First-principles data

KScMnCl<sub>6</sub> (No. 149) by r2SCAN+rVV10 -> volume per atom 27 Å3/atom
Al4P3As (P3m1) by rSCAN -> E<sub>form</sub> -0.7 eV atom⁻¹
KScTe<sub>2</sub> (No. 166) by SevenNet-0+D3(BJ) (machine-learned potential) -> stiffness matrix element C44 16.69 GPa, isotropic Poisson ratio (VRH) 0.319, aggregate compressional wave velocity V<sub>P</sub> 3.405 km/s, polycrystalline shear wave velocity 1.756 km/s, Debye temperature from elastic constants 185.9 K
ReNb<sub>2</sub>S<sub>2</sub>Se<sub>4</sub> (No. 156) by r2SCAN+rVV10 -> density of states within about 0.2 eV of the Fermi energy 0.651 states/eV per atom, spin polarization P close to the Fermi level 27.77 %, maximum spin magnetic moment on a single atom 0.689 Bohr magnetons
Nb<sub>3</sub>Ru<sub>4</sub>Ir (No. 139) by HSE06 -> theoretical band-gap energy 0.0 eV
Ba<sub>2</sub>MgAu (No. 156) by r2SCAN -> E<sub>form</sub> -0.4 eV atom⁻¹
InGa3Te2Se2 (R3m) by rVV10 (remark: without LO-TO splitting) -> highest-frequency Γ mode without LO–TO splitting 265 cm⁻¹
La<sub>2</sub>Rh (No. 166) by vdW-DF-C09 (remark: without LO-TO splitting) -> highest-frequency Γ mode without LO–TO splitting 144 cm⁻¹
BaScSi (No. 129) by PBEsol -> ρ × λ parallel to the c axis 19.75 10⁻¹⁶ Ω m²
ordered Sn<sub>0.6</sub>Ge<sub>0.4</sub> (No. 44), P = 0.5 GPa by HSE06 -> density of states within about 0.2 eV of the Fermi energy 0.031 states/eV per atom
TiIr<sub>2</sub>Ga (No. 139) by RPA@r2SCAN -> E<sub>form</sub> -0.8 eV atom⁻¹
ordered Rb<sub>0.5</sub>K<sub>0.5</sub>Ba<sub>0.5</sub>Sr<sub>0.5</sub>I<sub>3</sub> (No. 146) by DD-RSH-CAM -> theoretical band-gap energy 6.6 eV
BaSr<sub>2</sub>Al<sub>3</sub>Sn<sub>3</sub>H<sub>3</sub> (No. 146) by MS0 -> hole effective mass (harmonic mean over directions) 0.216 m0
ordered Zn<sub>0.5</sub>Hg<sub>0.5</sub>TiO<sub>3</sub> (No. 146), +2.4% uniaxial deformation along [0001], cell otherwise fixed by r2SCAN -> energy relative to the unstrained structure 4.084 meV atom⁻¹, uniaxial stress (+ tensile, − compressive) 4.732 GPa
Ga4AlAs5 (I-4m2) by HSE06 (remark: without LO-TO splitting) -> highest-frequency Γ mode without LO–TO splitting 388 cm⁻¹
TiS (No. 194), -3.6% uniaxial deformation along [1-100], cell otherwise fixed by vdW-DF2 -> density of states within about 0.2 eV of the Fermi energy 0.712 states/eV per atom, average electron speed at the Fermi level 2.424 10⁵ m/s, energy relative to the unstrained structure 10.77 meV atom⁻¹, uniaxial stress (+ tensile, − compressive) -6.206 GPa
HfSb<sub>2</sub> (No. 129), strained +2.25% in shear between [110] and [001] by WC -> density of states within about 0.2 eV of the Fermi energy 0.367 states/eV per atom
SiH<sub>3</sub>Br (No. 36), P = 2 GPa by PBE0 -> theoretical min. direct gap 6.678 eV
AuO2F6 (P-1), at 1 GPa by B3LYP -> maximum spin magnetic moment on a single atom 0.326 Bohr magnetons
Ge<sub>4</sub>CuSSe<sub>4</sub> (No. 160) by PBEsol -> E<sub>form</sub> -0.2 eV atom⁻¹
MgZn<sub>2</sub>O<sub>3</sub> (No. 156), P = 10 GPa by PBE0 -> theoretical min. direct gap 3.844 eV; vs expt.: MgZn2O3 (alloy, P63mc): band gap 3.99 eV (film, optical transmission)
VRh (No. 51) by HSE06 -> lowest zone-center optical phonon frequency (negative if imaginary) -64.30 cm⁻¹
Li<sub>3</sub>GdAs<sub>2</sub> (No. 164) by PBE0 (remark: doubtful) -> theoretical band-gap energy 0.9 eV
Cs<sub>2</sub>PtH<sub>6</sub> (No. 225) by r2SCAN -> volume per atom 20 Å3/atom